Simulation summary

Crystal	Space group	Case	measured	Method	Remark	Result
D03 Fe3Ga	Fm-3m	-	Fe3Ga (Pm-3m): volume 12.45 Å³/atom (diffraction)	PET-OMat-S (machine-learned potential)	-	mean atomic volume 12 Å³ per atom
lithium arsenide	I4/mmm	in the Li3Sb lattice	-	GW (G0W0 from PBEsol)	-	theoretical lowest direct bandgap 2.024 eV
Li6CdZn	R-3m	-	-	DFT-PBEsol	-	lowest q = 0 optical phonon frequency ν_opt (minus sign if imaginary) 67.37 1/cm
BSb	-	sheet, +1% biaxial strain in its plane	-	DFT (LDA)	-	E_vac − E_VBM 4.8 eV
rutile TiO2	P42/mnm	+1% biaxial strain in the (001) plane, other dimensions held	unstrained TiO2 (rutile, P42/mnm): band gap 3.0 eV (direct)	GW (G0W0 from PBE)	-	theoretical bandgap energy 3.1 eV
SrCaZrMnO6	Pmmm	-	-	SCAN	doubtful: it includes the strain energy of another functional's geometry	formation energy per atom -3.1 eV/atom
ordered MgGe0.5Si0.5O3	R3	-	-	DFT (LDA)	doubtful: it includes the strain energy of another functional's geometry	formation energy per atom -2.7 eV/atom
SrAl2ZrO6	P4/mmm	-	-	HSE06@PBE	-	theoretical bandgap energy 3.6 eV
ordered Mg0.5Cd0.25Zn0.25O	Pm	biaxial ε_∥ = -0.8%, (001) plane	-	WC	-	theoretical bandgap energy 1.2 eV
NbMo2ReS8	P-6m2	-	-	PBE+D3(BJ)	-	formation energy per atom -0.9 eV/atom
niobium phosphide	I4_1md	-	-	DFT-PBE	-	mean atomic volume 16 Å³ per atom
alpha-quartz GeO2	P3121	-	band gap 6.6 eV (hexagonal, quartz type)	GW (G0W0 from PBE)	-	theoretical lowest direct bandgap 5.797 eV